Computed values

HSE06@PBE predicts that a nanosheet of SnZnTe$_{2}$ (space group No. 160) (2L) (remark: doubtful) has a CBM depth below vacuum of 5.0 eV.

PBEsol predicts that a (0001)-oriented beta-Ge$_{3}$N$_{4}$ surface (thickness t = 7.7 Å) has an ionization potential (IP) of 6.0 eV.

PBE predicts that the (100) surface of Mg5Se2Te3 (space group C2/m) (4.6 Å film) has a calculated E$_{g}$^dir of 1.596 eV.

LDA predicts that a neutral P-on-As antisite in Ga2AlP2As (space group P3m1) (24-atom cell, from the pure elements) has a formation energy of -0.3 eV.

LDA predicts that a nanosheet of MnGa$_{2}$S$_{4}$ has a D(E) averaged from about 0.4 eV below to about 0.4 eV above E$_{F}$ of 0.301 states/eV per atom, an electron spin polarization in an energy window around E$_{F}$ of 18.11 % and a maximum site-projected spin moment of 4.347 μ_B.

PBE predicts that Sc$_{2}$AlGaN$_{4}$ (space group No. 8) has a static dielectric constant κ of 65.

LDA gives a neutral carbon-site vacancy (next to 4 C) in GeC$_{7}$ (space group No. 215) (Ge-rich environment, 32 atoms per supercell) (remark: doubtful) a formation energy of 3.4 eV.

PBEsol+D3(BJ) gives Ga4P3N (space group P-43m) (remark: doubtful: it includes the strain energy of another functional's geometry) an energy of mixing ΔE$_{mix}$ (reference states: GaN and GaP, both in space group F$\bar{4}$3m) of 151.6 meV atom⁻¹.

LDA predicts that a nanosheet of TaAsCl (space group No. 160) (3L) has a D(E) averaged from about 0.2 eV below to about 0.2 eV above E$_{F}$ of 0.516 states/eV per atom.

Experiment gives Nb2O5 (C2/c) a = 12.73 Å (crystal structure determination, on the paper's own axes). PBE gives B-Nb$_{2}$O$_{5}$ a lattice parameter a of 12.88 Å, a cell parameter along the b axis of 4.941 Å and a unit-cell parameter c of 5.636 Å.

PBE gives BaCaGa$_{4}$P$_{4}$ (space group No. 164) a D(E) averaged from about 0.2 eV below to about 0.2 eV above E$_{F}$ of 0.042 states/eV per atom, an isotropic shear modulus μ (Hill approximation) of 43.28 GPa, an E$_{VRH}$ of 104.3 GPa, a stiffness matrix element C11 of 117.6 GPa, a stiffness matrix element C12 of 30.24 GPa and a stiffness matrix element C13 of 29.00 GPa.

PET-OMAD-S (machine-learned potential) predicts that vanadium at the tantalum position in TiTaAl$_{6}$ (space group No. 65) (site fraction 1/4) has a substitutional energy of 0.3 eV.

PET-OMat-S (machine-learned potential) predicts that PdNiGeSi (space group P21/m) has a bulk modulus K of 134 GPa.

PBE predicts that Mg6CdFeO8 (space group P4/mmm) has a maximum site-projected spin moment of 3.547 μ_B.

PET-OMat-S (machine-learned potential) predicts that indium at the gold position (6-fold site) in Cs$_{4}$Au$_{7}$Sn$_{2}$ (space group No. 166) (site fraction 1/14) has a substitutional energy of 0.6 eV.

PBEsol gives nitrogen at the oxygen position (site 1 of 9) in La$_{5}$YO$_{9}$ (space group No. 8) (site fraction 1/18) a total magnetic moment per cell of 1 μ_B and a maximum site-projected spin moment of 0.606 μ_B.

PBEsol gives YIn$_{3}$O$_{6}$ (space group No. 6) a ΔE$_{f}$ of -2.1 eV atom⁻¹.

PBEsol gives YScN2 (space group C2/m) a lowest Γ-point phonon frequency excluding acoustic modes (imaginary reported as negative) of 98.59 cm^-1.

Experimentally, Ta2C (P-3m1) has a formation enthalpy of -202.92 kJ/mol (298 K). MACE-MPA-0 (machine-learned potential) predicts that Ta$_{2}$C (space group No. 162) has a ΔE$_{f}$ of -0.6 eV atom⁻¹.

LDA gives nitrogen at the oxygen position in antiperovskite K$_{3}$AuO (site fraction 1/7) a total magnetic moment per cell of 1 μ_B and a maximum site-projected spin moment of 1.117 μ_B.

PBE+D3(BJ) gives the (001) surface of rock-salt SrS (space group Fm-3m) (12.0 Å film) a surface energy per unit area of 0.6 J m-2.

PET-MAD-S 1.6 (machine-learned potential) predicts that a neutral gallium antisite on the aluminum site (4-fold site) in Ga$_{2}$Al$_{2}$N$_{3}$As (space group No. 156) (pure-element reservoirs, 32-atom supercell) has a formation energy of 1.8 eV.

PBE gives HfTiNbN3 (space group Imm2) a D(E) averaged from about 0.2 eV below to about 0.2 eV above E$_{F}$ of 0.364 states/eV per atom.

LDA predicts that a (11$\bar{2}$0)-oriented AlNbN$_{2}$ surface (space group No. 166) (thickness t = 5.7 Å) has a surface energy per unit area of 3.2 J m-2.